First-principles data

[PBEsol] CaTiPt2Ge [I-4m2, no. 119] (remark: without LO-TO splitting): highest phonon wavenumber at q = 0 (without LO–TO splitting) = 276 cm^-1
[HSE03] ZrNi2Ag3 [P6/mmm, no. 191] (remark: without LO-TO splitting): highest phonon wavenumber at q = 0 (without LO–TO splitting) = 322 cm^-1
[HSE06] A15 V3Au, (110) in-plane biaxial strain of +0.8%: computed bandgap = 0.00 eV [expt.: unstrained V3Au (A15, Pm-3n): band gap = 0 eV (a metal, no gap)]
[r²SCAN] BaSi2 (barium silicide) [C2/m, no. 12]: mean atomic volume = 26.0 A^3/atom [expt.: BaSi2 (P-3m1): volume = 25.20 Å³/atom (diffraction)]
[PBEsol+D3(BJ)] Cs5AgCl4 [I4/mmm], +1.6% uniaxial strain along [001]: total energy per atom referenced to zero strain = 1.033 meV/atom, applied uniaxial stress (σ > 0 for tension) = 0.555 GPa
[HSE06] CoAl (cobalt monoaluminide) [Pmmn, no. 59] (remark: doubtful: it relaxed to a cell whose proportions differ from the given one's by over 8%): computed bandgap = 0.00 eV [expt.: CoAl (Pm-3m): band gap = 0 eV (metallic, no gap)]
[r2SCAN+rVV10] HgSnSe [Cmme], +2% biaxial strain in the (001) plane, other dimensions held: density of states within about 0.2 eV of the Fermi energy = 0.112 states/eV per atom, mean in-plane normal stress in the tension-positive convention = 2.075 GPa
[rVV10] ordered PtS0.75Se1.25 [P3m1, no. 156], (0001) in-plane biaxial strain of +1%: lowest optical phonon frequency at Γ (imaginary shown as negative) = 25.61 cm^-1
[r2SCAN+rVV10] Sc2NiGa [P4/mmm, no. 123]: density of states within about 0.2 eV of the Fermi energy = 0.572 states/eV per atom, average vF = 4.109 10⁵ m/s
[PBEsol] MgGa2Te2Se2 [C2]: mean atomic volume = 28.2 A^3/atom
[r2SCAN+D3(BJ)] Na2ZnSiSe4 [I-42m, no. 121]: hole effective mass mh* harmonically averaged over directions = 0.885 m₀
[TASK] BiMoN3 [Cmcm, no. 63], (001) in-plane biaxial strain of -3%: computed min. direct gap = 1.560 eV
[LAK] MgHfPtZn [F-43m, no. 216], at 10 GPa: mean atomic volume = 16.1 A^3/atom
[PET-MAD-S 1.6 (machine-learned potential)] SrSnS2 [Cm, no. 8] (remark: without LO-TO splitting): highest phonon wavenumber at q = 0 (without LO–TO splitting) = 213 cm^-1
[r²SCAN] CdZn3TeSSe2 [Amm2, no. 38]: lowest optical phonon frequency at Γ (imaginary shown as negative) = 29.69 cm^-1
[r2SCAN+rVV10] PtNi [R-3m, no. 166], (11-20) in-plane biaxial strain of -1%: magnetization M = 0.56 μB per atom [expt.: unstrained Ni0.5Pt0.5 (alloy, Fm-3m): saturation moment per atom = 0.22 μB (average moment per atom)]